Computed values

| compound | symmetry | system | method | remark | result | expt. |
|---|---|---|---|---|---|---|
| BaSrCa₂O₄ | #65 | - | HSE06 hybrid DFT | doubtful: the cell and its end members may not have kept one structure | mixing enthalpy with respect to Cmmm BaSr₃O₄ and Cmmm BaCa₃O₄ 45.74 meV atom⁻¹ | - |
| Co₂FeSn₃ | #65 | - | r2SCAN meta-GGA | not the ground state; doubtful: it relaxed to a cell whose proportions differ from the given one's by over 8% | formation energy from the elements 0.1 eV per atom | - |
| tetragonal zircon BiVO₄ | #141 | - | r2SCAN meta-GGA | - | second-order elastic constant C44 36.98 GPa; isotropic Poisson ratio (VRH) 0.364; isotropic aggregate V_P 5.308 km/s; v_t (polycrystal) 2.457 km/s; Debye temperature (elastic) 339.0 K | - |
| TaAl | #198 | using the TaSn cell parameters | r2SCAN+SOC | - | density of states within about 0.2 eV of the Fermi energy 0.828 states/eV per atom | - |
| TaSb₂ | #129 | using the HfSb₂ cell parameters | HISS | - | calculated band-gap energy 0.0 eV | unstrained TaSb2 (C2/m): band gap 0 eV (a metal, no gap) |
| TaTiNb4Si4 | P4/m | - | TPSS | - | density of states within about 0.2 eV of the Fermi energy 0.546 states/eV per atom | - |
| RbAgTe | #187 | - | r2SCAN meta-GGA | - | V/N 35 A^3/atom | - |
| IrNiSi₂ | #31 | - | PET-OMat-S (machine-learned potential) | - | compression modulus 186 GPa | - |
| VMo₄ | #166 | - | PET-OMat-S (machine-learned potential) | - | second-order elastic constant C44 117.0 GPa; isotropic Poisson ratio (VRH) 0.316; isotropic aggregate V_P 6.279 km/s; v_t (polycrystal) 3.256 km/s; Debye temperature (elastic) 437.1 K | - |
| NiVF₆ | #148 | using the NiWF₆ cell parameters | SevenNet-l3i5 (machine-learned potential) | - | lowest q = 0 optical phonon frequency ν_opt (minus sign if imaginary) 54.09 cm-1 | - |
| Co2Pt8ZnCd | I4/mmm | - | r2SCAN meta-GGA | - | V/N 15 A^3/atom | - |
| LaLu₂Cu | #99 | - | HSE12s | - | density of states within about 0.2 eV of the Fermi energy 1.205 states/eV per atom; average Fermi velocity 2.451 10⁵ m/s | - |
| Ti₂SiGe | #10 | - | OFR2 | - | formation energy from the elements -0.5 eV per atom | - |
| Y₆Ge₂Te₃Se | #5 | - | HSE06 hybrid DFT | - | formation energy from the elements -1.6 eV per atom | - |
| Mg₂Zn₃S₄Te | #160 | - | r2SCAN meta-GGA | - | electron effective mass 0.21 m_0 | - |
| Cu₂HgSnSeTe₃ | #8 | - | MACE-MPA-0 (machine-learned potential) | - | compression modulus 42 GPa | - |
| Zr₆IrPd | #139 | using the Ti₆IrPd cell parameters | GGA-PBEsol | - | density of states within about 0.2 eV of the Fermi energy 0.703 states/eV per atom | - |
| LiNbO3-type ZnGeO₃ | - | [1-100], [11-20] shear strain component = +5.4% | GGA-PBEsol | - | static dielectric constant κ 19 | - |
| BiSeO | #139 | external pressure of 2 GPa | GGA-PBEsol | without LO-TO splitting | maximum zone-center phonon frequency (no LO-TO splitting) 399 cm-1 | - |
| BaAl2Po4 | I422 | - | r2SCAN meta-GGA | - | V/N 39 A^3/atom | - |
| Ti₄ZrN₄ | #87 | - | GGA-PBEsol | - | crystal density 5.766 g/cm^3; mean nearest-neighbour distance 2.060 angstrom; cell parameter a 6.823 angstrom; lattice constant c 4.191 angstrom; avg. NN distance at the Ti site (5 neighbors) 2.097 angstrom | - |
| MgZn₂O₃ | #71 | - | DFT-LDA | - | formation energy from the elements -1.8 eV per atom | - |
| TaPtAl | F-43m | - | GGA-PBEsol | - | compression modulus 189 GPa | - |
| SrCu₂Al | #166 | - | vdW-DF2 | - | density of states within about 0.2 eV of the Fermi energy 0.520 states/eV per atom; average Fermi velocity 6.306 10⁵ m/s; G_H 24.94 GPa; isotropic Young's modulus in the Voigt–Reuss–Hill (VRH) scheme 64.09 GPa; second-order elastic constant C11 107.3 GPa; second-order elastic constant C12 38.73 GPa | - |